Simulation summary

| compound | symmetry | case | theory | remark | result | expt. |
|---|---|---|---|---|---|---|
| Hf1 O6 Sr2 Zr1 | C2/m, no. 12 | - | DFT-PBE | - | average nearest-neighbor distance around Zr (CN = 6) 2.109 angstrom; average nearest-neighbor distance around Hf (CN = 6) 2.090 angstrom | - |
| Cu3Au-type TiPt3 (111) | - | 13.5 Å thick layer | DFT-PBEsol | - | E_vac − EF 5.33 eV | work function = 5.02 eV (single crystal, (111) face, ultraviolet photoelectron spectroscopy) |
| Nb2Cr2CN | P21/m | (010) surface, 4.6 Å film | DFT-PBEsol | doubtful | average DOS within approximately ±0.2 eV of the Fermi level 0.768 states/eV per atom; spin polarisation of the electronic states near the Fermi level 29.54 %; largest on-site spin moment 1.928 μB | - |
| NiAl7 | P-6m2 | (11-20) surface, 4.2 Å film | DFT-PBEsol | doubtful | average DOS within approximately ±0.2 eV of the Fermi level 0.436 states/eV per atom | - |
| TiS (titanium monosulfide) | P-6m2, no. 187 | (11-20) surface plane, 9.8 Å thick layer | optB88-vdW | - | E_vac − EF 3.97 eV | - |
| Co1 Fe1 Mn1 | P3m1, no. 156 | - | PET-OMat-S (machine-learned potential) | without LO-TO splitting | highest Γ-point phonon frequency 293 cm^-1 | - |
| ordered RuGe0.5Si0.5 (001) | P21, no. 4 | 9.5 Å thick layer | vdW-DF-cx | - | E_vac − EF 4.51 eV | - |
| ordered AlP0.5As0.5 | P-4m2, no. 115 | - | DFT-PBEsol | - | a-axis lattice constant 3.945 angstrom; unit-cell edge length c 5.580 angstrom | - |
| MoTe2 (molybdenum ditelluride) | - | Sb on the Te site (Sb_{Te}) in a sheet, Sb doping level: 7.14% | DFT-PBE | - | out-of-plane distance between the outermost atoms 3.806 angstrom; average distance from the impurity site to the 3 nearest atoms 2.788 angstrom; change in the in-plane area per atom -0.898 % | - |
| Cd2 S2 Se1 Zn1 (100) | Imm2, no. 44 | 6.1 Å thick layer | DFT-PBEsol | - | ionization potential (IP) 5.82 eV | - |
| Ge1 Mn3 (111) | Pm-3m, no. 221 | 4.1 Å thick layer | DFT-PBE | - | average DOS within approximately ±0.2 eV of the Fermi level 0.917 states/eV per atom; spin polarisation of the electronic states near the Fermi level 28.81 %; largest on-site spin moment 0.945 μB | - |
| Pt2 Se6 Sn1 | R-3, no. 148 | neutral Pt on the Se site (Pt_{Se}), pure-element reservoirs, 36-atom supercell | optB88-vdW | doubtful: it includes the strain energy of another functional's geometry | E_f 0.78 eV | - |